Simulation summary

Formula; Space group; Method; Remark; Result; experiment
C15 ZrZn2; Fd-3m; the RPA on formation and cohesion (on r2SCAN's orbitals); -; cohesive energy in the random-phase approximation 3.00 eV/atom; -
Y2HgO4; C2/m; r²SCAN; -; net magnetization 0.00 μB/atom; -
ordered Hg0.4Cd0.4Zn0.2Te; Cm; r2SCAN+rVV10; -; ΔH_f -0.37 eV/atom; -
thallium gallium diselenide (TlGaSe2); I4/mcm; HSE; -; theoretical E_g 0.93 eV; TlGaSe2 (C2/c): band gap = 1.93 eV
Ag2CdSiTe3Se; P1; r²SCAN; -; theoretical E_g 1.05 eV; -
MnCoP2; Pmc21; r²SCAN; -; "volumetric mass density 6.24 g/cc; energy relative to competing phases 57 meV/atom; cohesive energy per atom 4.20 eV/atom; Fermi-level density of states 0.41 per eV per atom"; -
Fe2AlB2 MAB phase; -; r²SCAN; not an altermagnet; "spin polarisation of the current along its most favourable direction 0.00 %; maximum altermagnetic splitting ΔE_max 0.00 eV; average altermagnetic spin splitting 0.000 eV"; -
YTi2Ga4; I4/mmm; r²SCAN; -; net magnetization 0.00 μB/atom; -
wurtzite gallium phosphide; -; GW (G0W0 from HSE06); -; theoretical E_g 2.48 eV; GaP (P63mc): band gap = 2.19 eV (nanostructure, film, 10 K, photoluminescence excitation)
Zr6ZnSn; Fm-3m; r²SCAN; -; "volumetric mass density 7.11 g/cc; energy relative to competing phases 8 meV/atom; cohesive energy per atom 5.15 eV/atom; Fermi-level density of states 0.60 per eV per atom"; -
anti-Ruddlesden-Popper Ca4P2O; -; r2SCAN+rVV10; -; ΔH_f -1.93 eV/atom; -
MgPd4Au4; I4/mmm; r²SCAN; -; bulk modulus B 155 GPa; -